DFT results

Formula & Space group & System & Functional & Remark & Result & experiment \\
\hline
Ca3N2 & Pbca & - & r2SCAN meta-GGA & - & formation energy -0.93 eV per atom & Ca3N2 (Ia-3): formation enthalpy -431 kJ/mol (single crystal, 298 K) \\
BN & P$\bar{6}$m2 & - & an optimally tuned hybrid & - & calculated band gap 6.80 eV & optical gap 6.04 eV (deep-UV cryogenic micro-photoluminescence of the exciton) \\
(100)-oriented MgTi$_3$N$_4$ surface & Pm$\bar{3}$m & - & DFT (PBEsol) & - & surface energy 1.37 J/m² & - \\
LuMgCrO4 & Imma & - & r2SCAN meta-GGA & - & largest atomic moment 2.42 μB; magnetisation 0.00 T; lead of parallel spins over the best other order -17 meV per magnetic atom & - \\
ordered Mg$_{0.25}$Cd$_{0.75}$Se & P$\bar{4}$3m & - & r²SCAN+rVV10 & - & magnetic moment 0.00 μB per atom & - \\
SrAc2O4 & I-42d & - & r²SCAN, of the electrons alone, at long wavelengths & - & birefringence 0.005; refractive index 2.076 & - \\
Mg$_4$VO$_5$ & P$\bar{3}$m1 & temperature: 300 & Boltzmann equation in r²SCAN+U & without scattering by spins & mean lattice thermal conductivity in r2SCAN+U at 300 K 26.6 W/(m K) & - \\
InAsSe3 & Pnma & - & r²SCAN+rVV10 & - & formation energy -0.35 eV per atom & - \\
Pa$_2$O$_5$ & R$\bar{3}$m & - & HSE06 hybrid DFT & - & volume 13.4 Å³ per atom & - \\
Ta3Tc & P4/mmm & (102) surface & r2SCAN meta-GGA & - & surface energy 2.88 J/m² & - \\
(10$\bar{3}$)-oriented monoclinic BaBiO$_3$ surface & C2/m & - & r2SCAN meta-GGA & - & surface energy 0.62 J/m² & - \\
BiRhSe & P2$_1$3 & - & r²SCAN+rVV10 & - & density 10.32 g/cm³; energy above competing phases -110 meV/atom; cohesive energy 4.19 eV/atom & density 10.47 g/cm³ (pyrite type, 298 K, ordered, X-ray density) \\
LiRhO2 & Fd-3m & - & r2SCAN meta-GGA & - & bulk modulus 133 GPa & - \\
(11$\bar{2}$0)-oriented GdFeNi$_4$ surface & P6/mmm & - & r2SCAN meta-GGA & - & surface energy 1.96 J/m² & - \\
CsRbLa$_2$Si$_2$O$_8$ & P2$_1$ & - & r2SCAN meta-GGA & - & density 5.37 g/cm³; energy above competing phases 37 meV/atom; cohesive energy 6.06 eV/atom & - \\
In$_4$S$_3$ & Cmc2$_1$ & temperature: 300 & r2SCAN meta-GGA & - & lattice thermal conductivity in its best direction at 300 K by the Boltzmann equation in r2SCAN 1.10 W/(m K); mean lattice thermal conductivity with one isotope of each element at 300 K by the Boltzmann equation in r2SCAN 0.68 W/(m K); share of the heat-carrying phonons' scattering that is by four-phonon collisions at 300 K by the Boltzmann equation in r2SCAN 23.9 %; free path beyond which half of the heat is carried at 300 K by the Boltzmann equation in r2SCAN 8.1 nm; lattice thermal conductivity along a at 300 K by the Boltzmann equation in r2SCAN 1.10 W/(m K); lattice thermal conductivity along b at 300 K by the Boltzmann equation in r2SCAN 0.48 W/(m K) & - \\
ZnAlON & I4$_1$md & - & r²SCANh & without LO-TO splitting & highest zone-center phonon 672 cm⁻¹ & - \\
Ti$_7$MoN$_8$ & R3m & - & r2SCAN meta-GGA & - & magnetic moment 0.00 μB per atom & - \\
Sc$_2$HfB$_6$ & P6/mmm & - & r2SCAN meta-GGA & - & density 6.17 g/cm³; energy above competing phases 2 meV/atom; cohesive energy 6.69 eV/atom; states at Fermi level 0.23 per eV per atom & - \\
Tc6RuPt & P-6m2 & - & r2SCAN meta-GGA & - & reflectance at 58.4 nm by TDDFT 35.5 %; reflectance at 30.4 nm by TDDFT 0.56 %; depth of absorption at 58.4 nm by TDDFT 4.0 nm; depth of absorption at 30.4 nm by TDDFT 16.2 nm & - \\
Sc9W11Ge4Si12 & Pm & - & r2SCAN meta-GGA & - & shear modulus 108 GPa; Young's modulus 268 GPa & - \\
CoAl(BO$_3$)$_2$ & R$\bar{3}$ & - & r²SCAN+U+rVV10 & - & shear modulus 159 GPa; Young's modulus 389 GPa & - \\
(111)-oriented CaMnB$_4$ surface & P4/mmm & - & r2SCAN meta-GGA & - & surface energy 1.67 J/m² & - \\
CsTlAg$_2$Mn$_6$Te$_8$ & Pmc2$_1$ & - & HSE06 hybrid DFT & - & calculated least direct gap 2.08 eV; calculated band gap with spin-orbit coupling 1.86 eV & - \\